Computed values

Crystal	Symmetry	System	Method	Remark	Result	experiment
TlGeSbBr6	P312	neutral O interstitial, 27-atom cell	HSE	-	calculated widest DOS gap near the Fermi level EF 2.164 eV; calculated gap between the highest occupied and lowest unoccupied levels 0.315 eV	-
GeSi7	P-4m2	Sn substituting for Ge, 1 in 4	HSE	-	calculated widest DOS gap near the Fermi level EF 1.030 eV; calculated gap between the highest occupied and lowest unoccupied levels 1.030 eV	-
Sc4InAlN6	No. 10	-	SG4	-	calculated widest DOS gap near the Fermi level EF 0.756 eV; calculated gap between the highest occupied and lowest unoccupied levels 0.756 eV	-
Cu3PS4	No. 121	P-site As, 1/4 substitution	evGW0@PBEsol	-	calculated widest DOS gap near the Fermi level EF 1.093 eV; calculated gap between the highest occupied and lowest unoccupied levels 1.093 eV	-
Ge5S2Se2Te	No. 8	neutral vacancy on the Ge sublattice (next to 1 S, 3 Se and 2 Te), 30-atom simulation cell	r2SCANh	-	calculated widest DOS gap near the Fermi level EF 0.482 eV; calculated gap between the highest occupied and lowest unoccupied levels 0.000 eV	-
SnS2	Fd-3m	Cu substituting for Sn, 6.25% Cu	r²SCAN	-	calculated widest DOS gap near the Fermi level EF 0.567 eV; calculated gap between the highest occupied and lowest unoccupied levels 0.000 eV	undoped SnS2 (hexagonal, P-3m1): band gap 2.3 eV
BaZrO3	No. 140	O-site C (6-fold site), 1/24 substitution	HSE	-	calculated widest DOS gap near the Fermi level EF 2.194 eV; calculated gap between the highest occupied and lowest unoccupied levels 2.194 eV; total spin moment ms of the cell 2 μB; largest single-site spin moment (m_max) 1.162 μB	undoped BaZrO3 (perovskite, Pm-3m): band gap 5.0 eV (powder, optical spectroscopy)
Cd3ZnSe2Te2	No. 6	Cd-site In (site 2 of 3), 1/12 substitution	GGA-PBEsol	-	calculated widest DOS gap near the Fermi level EF 0.223 eV; calculated gap between the highest occupied and lowest unoccupied levels 0.000 eV	-
GaSeS	P1	-	DSH	-	calculated widest DOS gap near the Fermi level EF 2.135 eV; calculated gap between the highest occupied and lowest unoccupied levels 2.135 eV	-
MgVO2	No. 141	Mg-site Na, 1/8 substitution	HSE	doubtful: the k-mesh, or the interpolation on it, may be too coarse	calculated widest DOS gap near the Fermi level EF 0.503 eV; calculated gap between the highest occupied and lowest unoccupied levels 0.222 eV	-
ZnSiO3	No. 72	Zn-site Nb, 12.5% Nb substitution	r2SCAN0	-	calculated widest DOS gap near the Fermi level EF 3.963 eV; calculated gap between the highest occupied and lowest unoccupied levels 1.555 eV	-
Rb3ZnH5	No. 140	-	GW (G0W0 from HSE06)	-	calculated widest DOS gap near the Fermi level EF 5.929 eV; calculated gap between the highest occupied and lowest unoccupied levels 5.929 eV	-